Calculated properties

We ran DFT-PBE on rhombohedral LuCoMnO4 [R3m, no. 160] and found that its magnetic moment is 1.0 μB/atom. When vacancy-ordered double perovskite Rb2PtCl6 [Fm-3m] is calculated with DFT-PBEsol, the volume is 27 Å³/atom. As measured, Rb2PtCl6 (Fm-3m) has a volume of 26.82 Å³/atom (diffraction). We ran DFT-PBE on monoclinic Y2HgZrO6 [P2_1/c, no. 14] and found that its theoretical band gap is 2.4 eV. We ran rev-vdW-DF2 on Ta4GeAlC2 [P-6m2] and found that its density of states within about 0.2 eV of the Fermi level is 0.397 states/eV per atom. When wurtzite aluminum antimonide [P6_3mc, no. 186] is calculated with MS2, the formation energy is -0.2 eV/atom. Experimentally, AlSb (zincblende, F-43m) has a formation enthalpy of -50.4 kJ/mol (298.15 K). We ran DFT-PBE on Sb4N5 [I4/m] and found that its density is 6.691 g/cm³, its mean distance to the nearest neighbour is 2.161 Å, its lattice constant a is 7.720 Å, its lattice constant c is 4.639 Å and its mean distance from the Sb site to its 6 nearest neighbours is 2.372 Å. When rhombohedral ScInO3 [R32, no. 155] is calculated with r2SCAN+rVV10, the electron effective mass is 0.36 m_e. When orthorhombic W2PtNi [Pmmm, no. 47] is calculated with DFT-PBE, the Poisson's ratio (Hill average) is 0.343, the longitudinal speed of sound in a polycrystal is 4.789 km/s, the transverse speed of sound in a polycrystal is 2.344 km/s and the elastic Debye temperature is 320.7 K. When tetragonal ordered Mg0.5Cd0.5Te [P4/mmm, no. 123] (-0.5% strain applied along the [001] axis) is calculated with DFT-PBEsol, the theoretical band gap is 0.0 eV. We ran PBEsol+D3(BJ)+U on Mg3Cu2O5 [Immm] and found that its magnetic moment is 0.2 μB/atom. We ran PBE0+D3(BJ)-ATM on tetragonal Sc2TaVO8 [I-4, no. 82] (+1.5% (001) biaxial strain) and found that its theoretical band gap is 4.8 eV. When iridium (at 1.5 gigapascals) is calculated with MEAM (force field), the volume is 14 Å³/atom. Experiment gives Ir (Fm-3m) at ambient pressure a volume of 14.15 Å³/atom (diffraction). We ran DFT-PBE on PbHgS2 [P-4m2] and found that its formation energy is -0.2 eV/atom. We ran MACE-MPA-0 (machine-learned potential) on monoclinic Cu7AuIn4 [P2/m, no. 10] and found that its formation energy is 0.0 eV/atom. We ran DFT-PBE on tetragonal MoWO5 [I4mm, no. 107] (at 9 gigapascals) and found that its lattice constant a is 5.231 Å, its lattice constant c is 8.564 Å, its density is 5.099 g/cm³, its mean distance to the nearest neighbour is 1.845 Å and its mean distance from the Mo site to its 5 nearest neighbours is 1.872 Å. When cubic PtFe [Pm-3m, no. 221] (lattice fixed to that of CoFe) is calculated with r2SCAN+rVV10, the magnetic moment is 1.7 μB/atom. Experimentally, unstrained PtFe (P4/mmm) has a net moment of 1.7 μB/atom. We ran MACE-MPA-0 (machine-learned potential) on ZrSnO4 [Cmmm] (-2% biaxial strain in the (010) plane) and found that its volume is 13 Å³/atom. We ran DFT-PBEsol on C15 CaIr2 [Fd-3m] and found that its formation energy is -0.4 eV/atom. We ran DFT-HSE06 on trigonal selenium [P3_121, no. 152] (-1% strain applied along the [0001] axis) and found that its theoretical smallest direct gap is 1.189 eV. Measurements on unstrained Se (P3221) find a smallest direct gap of 1.95 eV (at an unstated temperature). We ran DFT-PBE on hexagonal TiNbN2 [P-6m2, no. 187] and found that its formation energy is -1.4 eV/atom. When AlBN2 [P3m1] is calculated with rVV10, the lattice constant a is 2.876 Å, the lattice constant c is 12.70 Å, the density is 2.403 g/cm³ and the mean distance to the nearest neighbour is 1.667 Å. We ran PBE+D3(BJ) on tetragonal zirconium disulfide [I4_1/amd, no. 141] and found that its theoretical band gap is 0.2 eV. In experiments on ZrS2 (phase not stated), the band gap is 1.68 eV (single crystal, 298 K, indirect, E perpendicular to c, optical transmission). We ran PBE+D3(BJ) on trigonal Tl2Al2SSe3 [P3m1, no. 156] (-1.6% strain applied along the [1-100] axis) and found that its volume is 26 Å³/atom. When Ca3Mn2O7 [Cmc21] (+3% uniaxial strain along [001], other dimensions held) is calculated with DFT-r2SCAN, the mean distance to the nearest neighbour is 2.011 Å, the shortest distance from Mn to its first shell of neighbours is 1.892 Å and the longest distance from Mn to its first shell of neighbours is 1.927 Å. We ran WC on orthorhombic ordered Si0.5Ge0.5 [Pmma, no. 51] (+2.4% (100) biaxial strain, out-of-plane dimension fixed) (remark: without LO-TO splitting) and found that its highest zone-center phonon is 462 cm-1. When Si0.5Ge0.5 (diamond-type random alloy, Fd-3m) is measured, the highest zone-centre phonon is 490 cm⁻¹ (film, 300 K, Raman scattering). We ran PET-MAD-S 1.6 (machine-learned potential) on orthorhombic ordered In0.5Al0.5Bi [Pmmm, no. 47] and found that its bulk modulus is 50 GPa. We ran DFT-PBEsol on Y2GeSiO7 [Cm] (-1% biaxial strain in the (001) plane) (remark: doubtful) and found that its hole mass (harmonic mean over directions) is 3.073 m_e. We ran DFT-r2SCAN on trigonal HfZr3Ru2N6 [P-3m1, no. 164] and found that its theoretical band gap is 0.0 eV. When monoclinic Sn2GeP4 [P2_1/m, no. 11] is calculated with PET-OMAD-S (machine-learned potential), the formation energy is 0.2 eV/atom. When orthorhombic MgAu2SiS4 [Pmn2_1, no. 31] is calculated with DFT-PBE, the shear modulus (Hill average) is 7.46 GPa, the Young's modulus (Hill average) is 18.62 GPa, the Poisson's ratio (Hill average) is 0.248, the longitudinal speed of sound in a polycrystal is 2.090 km/s and the transverse speed of sound in a polycrystal is 1.209 km/s. We ran Stillinger-Weber (force field) on monoclinic ordered Cd0.25Zn0.75Te [Cm, no. 8] (-2.25% (001) biaxial strain) and found that its energy relative to the unstrained cell is 7.345 meV/atom and its mean in-plane stress, positive in tension is -1.764 GPa. When LaYO3 [P3m1] (at 7.5 GPa) is calculated with DFT-PBEsol, the lowest optical phonon at the zone centre (negative if imaginary) is 130.7 cm⁻¹ and the mean electronic relative permittivity is 4.785.